First-principles data

cubic Fe (space group Fm-3m, cubic), at a pressure of 7.5 GPa
functional: LDA
remark: doubtful
cell volume per atom: 9 A^3/atom
measured: Fe (Fm-3m) at ambient pressure: volume = 11.58 Å³/atom (diffraction)

monoclinic In2Ge2O7
functional: MACE-MPA-0 (machine-learned potential)
remark: doubtful: the result may have an error that comes from the set-up or the analysis; without LO-TO splitting
highest Γ-point phonon frequency: 915 cm^-1

tetragonal zirconium platinum gallium antimonide Zr2Pt2GaSb (space group I-42d, tetragonal)
functional: PBEsol
remark: doubtful
average electron effective mass: 0.95 m_e

rhombohedral HgZn4Se2Te3 (space group R3m, rhombohedral), -1.2% strain applied along the [11-20] axis
functional: HSE06
theoretical bandgap: 0.6 eV

rhombohedral magnesium mercury zinc telluride Mg2Hg2ZnTe5 (space group R3m, rhombohedral)
functional: PBEsol
average electron effective mass: 0.04 m_e

Sn2PbSiO8 (space group Cmmm)
functional: r2SCAN+rVV10
average electron effective mass: 0.20 m_e

monoclinic In4TeSe2S (space group Cm, monoclinic), -4.5% equibiaxial strain in (100)
functional: HSE06+D3(BJ)
theoretical minimum direct band gap: 1.575 eV
E_strained − E_unstrained: 34.64 meV/atom
mean in-plane stress (negative in compression): -4.537 GPa

rhombohedral indium gallium aluminum antimonide In2GaAl2Sb5 (space group R3m, rhombohedral), at a pressure of 1 GPa
functional: HSE12
theoretical bandgap: 0.9 eV

orthorhombic CsTlInNbTe4 (space group I222, orthorhombic)
functional: LDA
remark: doubtful
harmonic average of the effective mass of holes over crystal directions: 0.516 m_e

monoclinic CsGeFBr2 (space group P2_1/m, monoclinic)
functional: PET-MAD-S 1.6+D3(BJ) (machine-learned potential)
cell volume per atom: 29 A^3/atom

rhombohedral magnesium lanthanum hafnium oxide MgLa2HfO6 (space group R-3, rhombohedral)
functional: PBEsol
remark: without LO-TO splitting
highest Γ-point phonon frequency: 707 cm^-1

tetragonal BaAu4ZnIn intermetallic (space group I-4m2, tetragonal)
functional: SevenNet-l3i5 (machine-learned potential)
lowest optical phonon frequency at Γ (imaginary shown as negative): -36.19 cm^-1

orthorhombic TiCoIrAl intermetallic (space group Pmmm, orthorhombic)
functional: PBEsol+SOC
net magnetic moment μ: 0.2 μB/atom

cubic Ni3AuIn4 intermetallic (space group Im-3m, cubic)
functional: LDA
ΔE_f: -0.1 eV/atom

orthorhombic tungsten vanadium nitride WV3N4 (space group Cmm2, orthorhombic)
functional: PBEsol
bulk resistivity at room temperature: 9 μΩ cm

Au2ZrAl (space group P4/mmm)
functional: r²SCAN
theoretical bandgap: 0.0 eV

tetragonal CaMg2NAs (space group P4/mmm, tetragonal), lattice parameters set to CaMg2NSb values
functional: HSE06
theoretical minimum direct band gap: 0.490 eV

KLuSe2 (space group P-3m1), +2% biaxial strain in the (10-10) plane
functional: PET-MAD-S 1.6 (machine-learned potential)
E_strained − E_unstrained: 5.870 meV/atom
mean in-plane stress (negative in compression): 1.551 GPa

tetragonal Nb2CrZn intermetallic (space group P4/mmm, tetragonal)
functional: PET-OMat-S (machine-learned potential)
lowest optical phonon frequency at Γ (imaginary shown as negative): 116.0 cm^-1

rhombohedral LuZnPO (space group R-3m, rhombohedral)
functional: PBEsol
incompressibility: 114 GPa

tetragonal RbBrF (space group I4/mmm, tetragonal)
functional: DSH
theoretical bandgap: 5.9 eV

monoclinic Cd2Hg2S3Te (space group Pm, monoclinic)
functional: r²SCAN
cell volume per atom: 28 A^3/atom

quaternary Heusler MnCoNiSn (space group F-43m)
functional: HSE06
lowest optical phonon frequency at Γ (imaginary shown as negative): 188.8 cm^-1

tetragonal ZrSc7Bi4 intermetallic (space group I-42m, tetragonal)
functional: HSE06
ΔE_f: -0.7 eV/atom